Computed values

hexagonal LiC6 in P6/mmm, no. 191, (10-10) slab, t_film = 11.2 Å / PBE+D3(BJ) (remark: doubtful: it includes the strain energy of another functional's geometry) / γ_surf: 4.13 J/m2
trigonal SnSi7 in P3m1, no. 156, phosphorus substitutional on silicon (P_Si) (site 1 of 7), 1-in-28 replacement / rSCAN / density of states N(E) averaged over approximately EF ± 0.4 eV: 0.139 states/eV per atom
tetragonal Cu2S in P43212, no. 96, (001) slab, t_film = 7.8 Å / DFT (PBEsol) / calculated direct band gap: 1.320 eV; vs lab value: Cu2S (γ): smallest direct gap 1.83 eV (film, 300 K, transmission and reflection)
rhombohedral PdNi in R-3m, no. 166, indium substitutional on palladium (In_Pd), doped with 25% indium / DFT (PBE) (remark: doubtful) / M_tot per cell: 2.404 μ_B
tetragonal V2CoNiGe2 in P-4m2, no. 115 / DFT (PBE) / net spin moment: 0.15 μB per atom
monoclinic SnCuO2 in Cm, no. 8 / r2SCAN+rVV10 / E_f: -0.91 eV per atom
rutile TiO2 in P42/mnm, (110) surface, 9.6 Å film / DFT-LDA / γ_surf: 1.07 J/m2; vs lab value: TiO2 (rutile, P42/mnm): mean surface energy 2.2 J/m² (calorimetry)
hexagonal SiC in P-6m2, no. 187, atomically thin sheet, 3-layer slab / HSE06@PBE / calculated direct band gap: 2.800 eV; vs lab value: bulk SiC (3C, F-43m): smallest direct gap 6.0 eV (298 K)
monoclinic Pt3S2Se4 in C2/m, no. 12, atomically thin sheet, thickness 1 layer / rev-vdW-DF2 / electron affinity (EA): 4.62 eV
Pb3SeTe2 in Immm, (001) surface, 6.7 Å film / DFT (PBEsol) / mean nearest-neighbour distance: 3.067 Å / z_max − z_min of the slab's atomic positions: 4.477 Å / shortest interatomic contact: 2.970 Å
orthorhombic WMo in Cmme, no. 67, biaxially strained by -1.6% in the (001) plane ({110} in cubic notation) / r2SCAN meta-GGA (remark: doubtful) / density of states N(E) averaged over approximately EF ± 0.4 eV: 0.469 states/eV per atom
rhombohedral InAlNSb in R3m, no. 160, tin substitutional on antimony (Sn_Sb), 1-in-7 replacement / DFT (PBE) / lattice constant a: 3.898 Å / c-axis lattice parameter: 20.19 Å / average distance from the dopant site to its 4 nearest neighbors: 2.721 Å / ΔV_atom/V_atom: -0.590 %
W2MoS6 in Cm / HSE06@PBE / calculated direct band gap: 1.864 eV
tetragonal Ba3Sr3Pb2SO in I-42m, no. 121 / DFT (PBE) (remark: doubtful: the cell and its end members may not have kept one structure) / energy of mixing ΔE_mix (reference states: Ba3Sr3Pb2O2 and Ba3Sr3Pb2S2, both in space group P-4m2): 1.592 meV/atom
orthorhombic Sn3Si2CGe4 in Imm2, no. 44, (100) slab, t_film = 8.0 Å / PET-OMAD-S (machine-learned potential) / γ_surf: 0.90 J/m2
trigonal BaCaGa4P4 in P-3m1, no. 164 / revPBE (remark: doubtful: it includes the strain energy of another functional's geometry) / E_f: -0.67 eV per atom
trigonal CdZn2Te2Se in P3m1, no. 156 / PET-OMat-S+D3(BJ) (machine-learned potential) / elastic tensor component C11: 68.49 GPa / elastic tensor component C12: 35.01 GPa / elastic tensor component C13: 32.23 GPa / elastic tensor component C33: 86.39 GPa / elastic tensor component C44: -4.03 GPa / maximum zone-centre phonon frequency ω_max of the modelled cell: 216.3 1/cm
tetragonal SnSi4C5 in I-4m2, no. 119, boron substitutional on carbon (B_C) (site 3 of 3), doped with 10% boron / DFT (PBE) / lattice constant a: 3.188 Å / c-axis lattice parameter: 23.09 Å / average distance from the dopant site to its 4 nearest neighbors: 2.087 Å / ΔV_atom/V_atom: 1.771 %
rock-salt EuO, (110) slab, t_film = 8.8 Å / DFT (PBEsol) / vacuum work function: 2.36 eV; vs lab value: EuO (Fm-3m): work function 2 eV
cuprite (Cu2O), (111) slab, t_film = 7.3 Å / DFT (PBEsol) / electron affinity (EA): 4.26 eV; vs lab value: Cu2O (cuprite, Pn-3m): electron affinity 3.1 eV (300 K, approximate value)
rutile MnO2, tin substitutional on manganese (Sn_Mn), 1-in-8 replacement / DFT (PBEsol) / lattice constant a: 4.422 Å / c-axis lattice parameter: 2.890 Å / average distance from the dopant site to its 6 nearest neighbors: 2.015 Å / ΔV_atom/V_atom: 4.597 %
tetragonal LiMnAs in P4/nmm, no. 129 / DFT (PBEsol) (remark: not the ground state) / density of states N(E) averaged over approximately EF ± 0.2 eV: 0.594 states/eV per atom / spin polarization near EF: -26.36 % / maximum site-projected spin moment: 1.631 μ_B; vs lab value: LiMnAs (tetragonal, antiferromagnetic, P4/nmm): ordered moment 3.72 μB (for Mn, 1.6 K, neutron powder diffraction)
Sb2Se3, atomically thin sheet / DFT (PBEsol) / ionisation energy: 5.42 eV
orthorhombic SrI2 in Pnma, no. 62, (001) slab, t_film = 12.8 Å / DFT (PBE) / γ_surf: 0.22 J/m2
BN in P-6m2 / DFT-LDA / average volume per atom: 8.7 Å^3/atom; vs lab value: BN (F-43m): volume 5.91 Å³/atom (diffraction)
alpha-Ge3N4 / DFT (PBE) / lattice constant a: 8.330 Å / c-axis lattice parameter: 6.025 Å; vs lab value: a = 8.202, c = 5.941 Å (α)
diamond cubic Si in Fd-3m, (110) surface, 17.4 Å film, hydrogen-capped / DFT-LDA / electron affinity (EA): 3.81 eV
trigonal BaSr2Ti3O9 in P-3m1, no. 164, neutral vacant titanium site (Va_Ti) (site 1 of 2), 30-atom simulation cell / HSE06 hybrid DFT / calculated occupied-unoccupied gap: 1.237 eV / M_tot per cell: 4 μ_B / maximum site-projected spin moment: 0.580 μ_B
cubic VNiSi in F-43m, no. 216, (110) slab, t_film = 3.9 Å / WC / maximum site-projected spin moment: 1.083 μ_B
In2AlP2As in P3m1, neutral In vacancy (next to 1 As and 3 P), 24-atom cell / r2SCAN0 (remark: doubtful) / calculated largest Eg near the Fermi energy: 1.110 eV / M_tot per cell: 1 μ_B / maximum site-projected spin moment: 0.168 μ_B
MgHg3ZnTe5 in Imm2 / DFT (PBE) (remark: doubtful: the gap is so narrow that the bands may be crossed or inverted) / calculated electronic band gap: 0.14 eV
tetragonal CdHgTe2 in P-4m2, no. 115 / DFT-LDA / bulk modulus B0: 47 GPa